Formula & Space group & Case & Functional & Remark & Result & experimental value \\
\hline
sphalerite-type AlN with In occupying 41.7% of the cation sublattice & - & stress-free, one quasi-random Al28In20N48 cell & LDA & not checked against measurements & lattice constant a 4.583 Å & - \\
Y-doped layered hexagonal Al$_{0.75}$Sc$_{0.25}$N (16.7% of cation sites, layers held flat) & - & clamped to the wurtzite phase's (0001) plane at -2% biaxial strain, one quasi-random Al28Sc12Y8N48 cell & r²SCAN & not checked against measurements & lattice constant a 3.287 Å; lattice constant c 4.791 Å & - \\
polar orthorhombic (Pca21) Hf0.5Zr0.5O2 with Y on 6.25% of the cation sites, Ce on 3.12% of the cation sites and compensating vacancies on 1.56% of the O sites & - & stress-free, one quasi-random Zr15Hf14Y2CeO63 cell & r²SCAN+rVV10 & - & lattice constant a 5.268 Å; lattice constant b 5.069 Å; lattice constant c 5.103 Å & - \\
Ag$_2$LiGe & Fm-3m, No. 225 & - & RPBE & - & lattice constant a 6.5238 Å & a = 6.326 Å (diffraction) \\
AlB2-type scandium diboride & - & - & RPBE & - & lattice constant a 3.162 Å; lattice constant c 3.553 Å & a = 3.146, c = 3.518 Å (hexagonal) \\
RP-phase Sr$_3$Ti$_2$O$_7$ & - & (001) film at +0.5% biaxial strain, space group I4/mmm, the ideal Ruddlesden-Popper cell's axes a ≤ b & LDA & not checked against measurements & lattice constant a 3.869 Å; lattice constant b 3.869 Å; lattice constant c 19.967 Å; volume per formula unit 149.44 Å³; mean bond angle at the anions that join octahedra 178.4 degrees & - \\
wurtzite Al$_{0.67}$Sc$_{0.33}$N with 16.7% Y on the cation sublattice & - & (0001) film at +1% biaxial strain, one quasi-random Al24Sc16Y8N48 cell & LDA & not checked against measurements & lattice constant a 3.426 Å; lattice constant c 4.794 Å & - \\
cation-codoped polar orthorhombic ZrO$_2$ containing Sc (6.25% of cation sites) and V (6.25% of cation sites) & - & stress-free, one quasi-random Zr28Sc2V2O64 cell & r²SCAN+rVV10 & not checked against measurements & lattice constant a 5.298 Å; lattice constant b 5.037 Å; lattice constant c 5.075 Å & - \\
Al$_{0.75}$Sc$_{0.25}$N in the sodium chloride structure with Ca occupying 12.5% of the cation positions and 4.17% of the N positions left vacant to balance the charge & - & stress-free, one quasi-random Al30Sc12Ca6N46 cell & r²SCAN & not checked against measurements & lattice constant a 4.293 Å & - \\
wurtzite GaN with O on 6.25% of the anion sites and compensating vacancies on 2.08% of the cation sites & - & stress-free, Ga47N45O3 cell & GGA-PBEsol & not checked against measurements & lattice constant a 3.184 Å; lattice constant c 5.179 Å & - \\
Pt$_3$Ta & Pmmn, No. 59 & axes a < c < b & r²SCAN & - & lattice constant a 4.586 Å; lattice constant b 5.564 Å; lattice constant c 4.893 Å & a = 4.56, b = 5.538, c = 4.874 Å (diffraction, on the paper's own axes) \\
Be-Sn co-doped wurtzite GaN with 16.7% Be and 16.7% Sn on the cation sites & - & stress-free, one quasi-random Ga32Be8Sn8N48 cell & HSE & not checked against measurements & lattice constant a 3.180 Å; lattice constant c 5.154 Å & - \\
layered hexagonal (held flat) GaN with Ca on 16.7% of the cation sites and Zr on 16.7% of the cation sites & - & stress-free, one quasi-random Ga32Ca8Zr8N48 cell & r²SCAN+rVV10 & not checked against measurements & lattice constant a 3.500 Å; lattice constant c 4.691 Å & - \\
wurtzite BeO with 33.3% Zn on the cation sublattice & - & stress-free, one quasi-random Be32Zn16O48 cell & GGA-PBEsol & not checked against measurements & lattice constant a 2.871 Å; lattice constant c 4.659 Å & - \\
AlPtLa & Pnma, No. 62 & axes b < a < c & r²SCAN & - & lattice constant a 7.299 Å; lattice constant b 4.564 Å; lattice constant c 7.843 Å & - \\
GaN in the flat-layer P6_3/mmc-type hexagonal structure (planarity imposed), with Mg on 33.3% and Ta on 16.7% of cation sites & - & stress-free, one quasi-random Ga24Mg16Ta8N48 cell & GGA-PBEsol & not checked against measurements & lattice constant a 3.479 Å; lattice constant c 4.428 Å & - \\